First-principles data

compound & symmetry & system & experimental value & theory & remark & result \\
\hline
magnesium zinc oxide (MgZn5O6) & P3m1 & (0001)-plane biaxial strain: -1% & - & GGA-PBEsol & doubtful: the differences between the cells may be largely numerical noise or rounding & electron effective mass 0.17 m_e \\
HfTa2C2Si & P-3m1 & pressure: 5 GPa & - & GGA-PBEsol & - & density of states within about 0.2 eV of the Fermi level 0.564 states/eV per atom \\
Nb4V2C3N3 & P3m1 & - & - & GGA-PBE & doubtful: it includes the strain energy of another functional's geometry & formation energy -0.76 eV/atom \\
AuSO3 & P21/m & - & - & MACE-MPA-0+D3(BJ) (machine-learned potential) & - & formation energy -0.59 eV/atom \\
molybdenum iron cobalt boride (Mo4FeCoB4) & P4/m & (110)-plane biaxial strain: +2% & - & revPBE & - & magnetic moment 0.20 μB/atom \\
Co3NiCu4 intermetallic & C2 & (100)-plane biaxial strain: +1% & - & EAM (force field) & - & energy relative to the unstrained cell 2.010 meV/atom; mean in-plane stress, positive in tension 2.719 GPa \\
2H delafossite AlCuO2 & - & pressure: 3 GPa & AlCuO2 (P63/mmc) at ambient pressure: volume = 9.99 Å³/atom (diffraction) & PET-OMat-S (machine-learned potential) & - & volume 10.0 Å³/atom \\
AlBNAs & R3m & (10-10)-plane biaxial strain: -2.25%, cell clamped out of plane & - & r²SCAN & - & calculated band gap 0.36 eV \\
calcium cadmium bromide (CaCdBr4) & P2/m & uniaxially strained by -3% along [001] & - & PBE+D3(BJ) & - & energy relative to the unstrained cell 2.768 meV/atom; uniaxial stress, positive in tension -0.962 GPa \\
AuAg2In3 intermetallic & Fmm2 & - & - & GGA-PBEsol & doubtful & density of states within about 0.2 eV of the Fermi level 0.305 states/eV per atom \\
cubic strontium titanate & - & (001)-plane biaxial strain: +1.5%, cell clamped out of plane & - & rigid-ion Morse (force field) & - & energy relative to the unstrained cell 6.115 meV/atom; mean in-plane stress, positive in tension 5.193 GPa \\
MgZnW2O8 & P2 & - & - & PBE+U & doubtful & hole mass (harmonic mean over directions) 2.276 m_e \\
Lu4ScGaAl2O12 & R3 & uniaxially strained by +1.2% along [1-100] & - & SevenNet-0 (machine-learned potential) & - & energy relative to the unstrained cell 1.094 meV/atom; uniaxial stress, positive in tension 2.492 GPa \\
iron manganese nickel boride (Fe2MnNiB4) & Pm & - & - & DFT-LDA & - & volume 7.6 Å³/atom \\
CrTiSiN & R3m & - & - & MACE-MPA-0 (machine-learned potential) & - & formation energy -0.72 eV/atom \\
TiPBr & P-6m2 & +1.5% biaxial strain in the (0001) plane & - & DFT-LDA & - & volume 21.9 Å³/atom \\
SnS & P63/mmc & - & SnS (orthorhombic, Pnma): density = 5.22 g/cm³ (298 K) & GGA-PBEsol & - & density 5.291 g/cm³; mean distance to the nearest neighbour 2.885 Å; lattice constant a 3.867 Å; lattice constant c 7.308 Å; shortest distance from Sn to another atom 2.885 Å \\
In5As3Sb2 & I-4m2 & (001)-plane biaxial strain: -2.4%, cell clamped out of plane & - & GGA-PBEsol & - & mean distance to the nearest neighbour 2.657 Å; shortest distance from Sb to its first shell of neighbours 2.746 Å; longest distance from Sb to its first shell of neighbours 2.749 Å \\
nickel & I4/mmm & - & - & EAM (force field) & - & energy relative to the fcc structure 107.8 meV/atom \\
cesium lanthanum titanium selenide (CsLaTi2Se6) & P-6m2 & - & - & GGA-PBEsol & - & formation energy -1.26 eV/atom \\
barium iron molybdate & P4/mmm & - & - & PW91 & doubtful: it includes the strain energy of another functional's geometry & formation energy -2.40 eV/atom \\
TiWSiGe & Pmm2 & - & - & GGA-PBEsol & - & density 9.286 g/cm³; mean distance to the nearest neighbour 2.607 Å; lattice constant a 3.057 Å; lattice constant b 8.066 Å; lattice constant c 4.822 Å; mean distance from the W site to its 12 nearest neighbours 2.774 Å \\
zinc mercury sulfide (ZnHgS2) & P3m1 & - & - & HSE06@PBE & - & calculated smallest direct gap 1.304 eV \\
Sn4ZnS5 & I4/mmm & - & - & BLYP & - & volume 27.5 Å³/atom \\
indium gallium oxide (In3GaO6) & R3 & - & - & GGA-PBE & - & volume 12.4 Å³/atom \\
NaTiNCl & R3m & - & - & GGA-PBEsol & - & mean Fermi velocity 1.525 10⁵ m/s; largest spin moment on one atom 0.570 μB \\
Si2CGe & P-4m2 & - & - & optB88-vdW & - & volume 15.5 Å³/atom \\
SiGe5N8 & Pm & - & - & HSE & - & calculated smallest direct gap 3.924 eV \\
alpha-lithium nitride & - & - & band gap = 2.18 eV (hexagonal alpha-Li3N, single crystal, optical measurement) & r²SCAN & - & calculated band gap 1.48 eV \\
Pt3NiGe2Si2 & Pm & (001)-plane biaxial strain: -4.5%, cell clamped out of plane & - & SevenNet-l3i5 (machine-learned potential) & - & energy relative to the unstrained cell 73.18 meV/atom; mean in-plane stress, positive in tension -19.24 GPa \\
HfZrO4 & Pc & -1% biaxial strain in the (100) plane & - & GGA-PBEsol & - & calculated band gap 3.73 eV \\
gadolinium silver sulfide (GdAgS2) & R3m & (0001)-plane biaxial strain: -2.4% & - & GGA-PBE & - & magnetic moment 1.75 μB/atom \\